Calculated properties

* GeGa3SbS7 in P3m1: DFT-r2SCAN (remark: doubtful: it includes the strain energy of another functional's geometry) ΔEf -0.45 eV atom⁻¹
* α-elemental tin in Fd-3m, cubic: DFT-PBE V/N 36.8 Å³/atom [measured: volume 34.19 Å³/atom (diffraction)]
* Cd2AsI in P3m1, trigonal: PET-OMAD-S+D3(BJ) (machine-learned potential) (remark: without LO-TO splitting) top zone-centre optical mode 225 1/cm
* Cu7Co in Pmmm, orthorhombic: DFT-PBE crystallographic density Dx 8.824 g/cm^3, ⟨dNN⟩ 2.531 Å, length of lattice vector a 2.536 Å, length of lattice vector b 3.651 Å, unit cell dimension c 10.24 Å, mean distance between the copper site and the 12 closest atoms 2.561 Å
* AgTaO3 in Pm-3m, -3% biaxial strain in the (001) plane: DFT-r2SCAN me* 0.35 m0
* Ga4PAs2Sb in Pmm2, orthorhombic: DFT-r2SCAN (remark: without LO-TO splitting) top zone-centre optical mode 354 1/cm
* TiInP2 in P4/mmm, tetragonal, lattice fixed to that of ScInP2: rVV10 DOS within ~0.2 eV of EF 0.678 states/eV per atom, average Fermi velocity 3.995 10⁵ m/s, spin polarization near EF 46.98 %, max. atomic spin moment ms 0.450 μ_B
* SnSi2 in Imm2: DFT-PBE shear sound speed (polycrystalline) 3.375 km s⁻¹, ΘD (elastic) 379.8 K